Computed values

## CdBe3S3Se (space group R3m, No. 160), on the lattice of Be3ZnS3Se
GGA-PBEsol results
lowest Γ-point phonon frequency excluding acoustic modes (imaginary reported as negative): 31.26 cm^-1
average ε∞: 6.228
long-wavelength index of refraction (isotropic average): 2.495

## TaVCSi (space group R3m, No. 160), -1% uniaxial strain along [0001]
PET-MAD-S 1.6 (machine-learned potential) results
volume: 12.6 A^3/atom

## WCrN2 (space group Pmm2, No. 25), +1% uniaxial strain along [010]
GGA-PBEsol results
density of states N(E) averaged over approximately EF ± 0.2 eV: 0.622 states/eV per atom
average Fermi velocity: 3.401 10⁵ m/s
E_strained − E_unstrained: 1.721 meV/atom
longitudinal stress in uniaxial tension (+) or compression (−): 6.160 GPa

## TaHgPb3P4 (space group P-43m, No. 215), at 8 GPa
rev-vdW-DF2 results
density of states N(E) averaged over approximately EF ± 0.2 eV: 0.410 states/eV per atom

## GeScSbTe4, 2D sheet
HSE06 hybrid DFT results
remark: doubtful: the step to a band edge, which was taken from another method's bands, may not hold here
calculated band gap Eg: 0.20 eV

## SnSc3B (space group Pm-3m, No. 221), at 6 GPa
PET-OMat-S (machine-learned potential) results
volume: 18.9 A^3/atom
measured: SnSc3B (Pm-3m) at ambient pressure: volume 19.10 Å³/atom (diffraction)

## diamond-cubic Ge (space group Fd-3m), at 8 GPa
GGA-PBEsol results
incompressibility: 105 GPa
measured: Ge (diamond structure, Fd-3m) at ambient pressure: bulk modulus 77 GPa (single crystal)

## B2NP (space group P-6m2)
DFT-LDA results
stiffness matrix element C44: 9.64 GPa
ν (Hill average): 0.278

## β-Ge3N4 (space group P63/m), -1.5% uniaxial strain along [0001]
GGA-PBE results
remark: doubtful
harmonic average of the effective mass of holes over crystal directions: 3.314 m₀

## spinel Cr4FeCuS8
GGA-PBE results
remark: not the ground state
total magnetic moment per atom: 1.07 Bohr magnetons per atom
measured: Fe0.5Cu0.5Cr2S4 (alloy, F-43m): saturation moment per atom 0.4571 μB (4 K, SQUID magnetometry)

## Co3Pd (space group C2/m)
GGA-PBE results
formation energy from the elements: 0.07 eV/atom

## 4H-SiC (space group P6_3mc, No. 186), +3% uniaxial strain along [0001]
r2SCAN meta-GGA results
lowest Γ-point phonon frequency excluding acoustic modes (imaginary reported as negative): 198.8 cm^-1
average ε∞: 6.718
long-wavelength index of refraction (isotropic average): 2.592
birefringence (ne − no): 0.100
measured: SiC (4-layer polytype, P63mc): size of the birefringence 0.0543 (doped, at 584 nm, interference fringes in a prism); unstrained SiC (4H, P63mc): electronic permittivity 6.56 (in the basal plane), refractive index 2.7

## ZrPbO2Se (space group P4/mmm, No. 123), at 5 GPa
GGA-PBEsol results
harmonic average of the effective mass of holes over crystal directions: 0.161 m₀

## AlB2-type HfB2 (space group P6/mmm, No. 191)
r2SCAN meta-GGA results
density of states N(E) averaged over approximately EF ± 0.2 eV: 0.095 states/eV per atom
shear modulus (VRH average): 257.9 GPa
Young's modulus (Voigt–Reuss–Hill average): 582.4 GPa
stiffness matrix element C11: 629.6 GPa
stiffness matrix element C12: 65.25 GPa
stiffness matrix element C13: 124.9 GPa
measured: shear modulus 228 GPa, Young's modulus 480 GPa (hexagonal)

## MoSnSe4 (space group P-6m2, No. 187)
rVV10 results
density of states N(E) averaged over approximately EF ± 0.2 eV: 0.324 states/eV per atom

## low quartz (SiO2), +0.75% uniaxial strain along [0001]
non-SCC DFTB (tight binding) results
volume: 12.4 A^3/atom
measured: unstrained SiO2 (P3121): volume 12.56 Å³/atom (diffraction)